{"formula": "rock-salt NaBr", "sg": "Fm-3m", "case": "+1% uniaxial strain along [110]", "measured": "unstrained NaBr (NaCl structure, Fm-3m): band gap 7.5 eV (approximate value)", "xc": "GW (G0W0 from PBE)", "computed electronic band gap [eV]": 6.71}
{"formula": "Sr2BaCaMg2P2As2", "sg": "Cm, monoclinic", "xc": "hybrid DFT (HSE06)", "computed electronic band gap [eV]": 1.76}
{"formula": "TeSO6", "sg": "R-3, rhombohedral", "case": "keeping the TeSeO6 lattice", "xc": "GW (G0W0 from HSE06)", "computed electronic band gap [eV]": 2.80}
{"formula": "antifluorite lithium telluride", "sg": "Fm-3m, cubic", "case": "-0.5% equibiaxial strain in (001)", "xc": "LC-ωPBE", "computed electronic band gap [eV]": 7.29}
{"formula": "Pt4NbW3", "sg": "I4/mmm, tetragonal", "xc": "DFT (r2SCAN)", "computed electronic band gap [eV]": 0.00}
{"formula": "wurtzite aluminum arsenide", "sg": "P6_3mc, hexagonal", "case": "-3.6% uniaxial deformation along [0001], cell otherwise fixed", "measured": "unstrained AlAs (F-43m): band gap 2.16 eV (298 K)", "xc": "DFT (r2SCAN)", "computed electronic band gap [eV]": 1.83}
{"formula": "silicon tetraiodide", "sg": "I-42m, tetragonal", "xc": "HSE06+D3", "computed electronic band gap [eV]": 3.64}
{"formula": "AgCu3Al2", "sg": "P3m1, trigonal", "xc": "sX-LDA", "computed electronic band gap [eV]": 0.00}
{"formula": "tantalum tetratelluride", "sg": "P4/mcc, tetragonal", "case": "+1.6% uniaxial strain parallel to [001]", "measured": "unstrained TaTe4 (P4/mcc): band gap 0 eV (metallic, no gap)", "xc": "hybrid DFT (HSE06)", "computed electronic band gap [eV]": 0.00}
{"formula": "Y2Sc", "sg": "Cmcm", "case": "on the lattice of La2Sc", "xc": "r²SCAN+SOC", "computed electronic band gap [eV]": 0.00}
{"formula": "InGa5Bi6", "sg": "P3m1, trigonal", "case": "-3% biaxial strain in (0001), no Poisson relaxation", "xc": "DFT (PBEsol)", "computed electronic band gap [eV]": 0.00}
{"formula": "Hf2ZrCN", "sg": "R3m", "xc": "DFT (PBEsol)", "computed electronic band gap [eV]": 0.00}
{"formula": "ScInS2", "sg": "R3m, rhombohedral", "xc": "r²SCAN+rVV10", "computed electronic band gap [eV]": 0.42}
{"formula": "alpha-PbO2-type germania", "measured": "GeO2 (rutile, P42/mnm): band gap 4.68 eV (10 K, optical absorption)", "xc": "GLLB-SC", "computed electronic band gap [eV]": 4.02}
{"formula": "Zn3STeSe", "sg": "Cc, monoclinic", "xc": "GW (G0W0 from r²SCAN)", "computed electronic band gap [eV]": 2.56}
{"formula": "AgGaTe2", "sg": "I-42d", "case": "-1.5% biaxial strain in the (110) plane", "measured": "unstrained AgGaTe2 (chalcopyrite, I-42d): band gap 1.32 eV (direct)", "xc": "DD-r²SCANH", "computed electronic band gap [eV]": 1.34}